Benchmark for In2H2Te2SO11 (C2/c)

Volume: measured: 13.00 Å³/atom (293 K, diffraction) | calculated: r²SCAN+rVV10 12.9 Å³/atom